MgBe3Se4 in P-43m / r2SCAN+rVV10 / calculated energy gap: 3.2 eV
ScCr2Si6 in C222 / r2SCAN / ρ: 4.43 g/cc / decomposition energy (negative if stable): 211 meV/atom / energy of cohesion: 4.49 eV atom⁻¹ / DOS at the Fermi level: 0.30 per eV per atom
KCr3S5 in P2_1/m / r2SCAN / volume per atom: 19 Å3/atom
In(OH)3 in Cc / PBEsol / volume per atom: 8 Å3/atom
PbGeF8 in P4_2/m / r2SCAN / F2 release energy: 1.46 eV per molecule / relative mass loss Δm/m0 for the first F2 release step: 8.8 %
Li3PdGe in P63mc / r2SCAN+rVV10 / volume per atom: 15 Å3/atom
AgPbTe2 in R-3m / PBE / net magnetic moment μ: 0.0 μB/atom
Fe3TiO6 in P1 / r2SCAN+U / net magnetic moment μ: 0.0 μB/atom
ReIr4Be4Si in R3m / r2SCAN / ρ: 14.93 g/cc / energy of cohesion: 6.09 eV atom⁻¹ / DOS at the Fermi level: 0.52 per eV per atom
Rb3OCl in R-3c / HSE06 / calculated smallest direct gap: 1.82 eV
CsMn2AsS in Cmmm / r2SCAN+rVV10 / net magnetic moment μ: 0.0 μB/atom
CaMgCu2As2 in P-3m1 / HSE06 / Eg^HSE06: 0.39 eV
LiNb3Ir3Ga3 in I-4m2 / r2SCAN / ρ: 10.72 g/cc / energy of cohesion: 5.65 eV atom⁻¹ / DOS at the Fermi level: 1.05 per eV per atom
CrThN3 in P4mm, transition: Néel / r2SCAN fit to orders, Monte Carlo / Néel point from a spin-model fit to magnetic orders: 179 K
CrP2 in Pnnm / r2SCAN+rVV10 / ρ: 4.21 g/cc / decomposition energy (negative if stable): 10 meV/atom / energy of cohesion: 4.05 eV atom⁻¹
nickel monoboride in I4/mmm / r2SCAN / enthalpy of formation: 0.1 eV atom⁻¹; vs experiment: NiB (orthorhombic, Cmcm): formation enthalpy = -46.4 kJ/mol (298 K)
KMnBi in P4/nmm / r2SCAN+rVV10 / calculated smallest direct gap: 0.93 eV
Y2Ni3Si6 in Cmmm / r2SCAN / volume per atom: 15 Å3/atom
Li3Sc3C2Cl4 in P-3m1 / r2SCAN / net magnetic moment μ: 0.0 μB/atom
beta-sodium metaaluminate / PBEsol / enthalpy of formation: -2.6 eV atom⁻¹; vs experiment: formation enthalpy = -1133 kJ/mol (298 K)
Pb2Bi2O4Te in C2/m / r2SCAN+rVV10 / net magnetic moment μ: 0.0 μB/atom
LuCu2 in P6/mmm / PBE / volume per atom: 18 Å3/atom
NaLiBa2F6 in Fm-3m / PBEsol / volume per atom: 13 Å3/atom
Ni2Al2O5 in Pmma / r2SCAN+U / volume per atom: 9 Å3/atom
MnO in Pmmn / r2SCAN+U / volume per atom: 11 Å3/atom; vs experiment: MnO (Fm-3m): volume = 10.98 Å³/atom (diffraction)
TlOCl in Pmmn / a fit to the RPA's screening (on r2SCAN's bands) / screening parameter μ: 1.23 Å⁻¹
LaMn2Pt3 in P6/mmm / r2SCAN / volume per atom: 19 Å3/atom
Zr6Fe6Co16Al in Fm-3m / r2SCAN / ρ: 7.94 g/cc / decomposition energy (negative if stable): 34 meV/atom / energy of cohesion: 5.12 eV atom⁻¹ / DOS at the Fermi level: 0.73 per eV per atom
CsLuSiS4 in P2_1 / the Bethe-Salpeter equation (on r2SCAN's bands) / lowest singlet exciton binding energy from the Bethe–Salpeter equation: 0.637 eV / energy separation from S1 to the first bright excitonic state: 359 meV / splitting between the lowest singlet and the first non-dark singlet: 90 meV / total oscillator strength of the first bright excitonic transition: 0.16 per nm³ / lowest bright exciton oscillator strength for optimally polarised light: 0.5 per nm³ / ΔEST: 40.8 meV
NbSCl3 in C2/c / PBE+D3 / enthalpy of formation: -1.2 eV atom⁻¹
Cu2MgTe2 in P-3m1 / HSE06 / calculated energy gap: 1.0 eV
GdRuBeB3 in Cmmm / r2SCAN / net magnetic moment μ: 1.1 μB/atom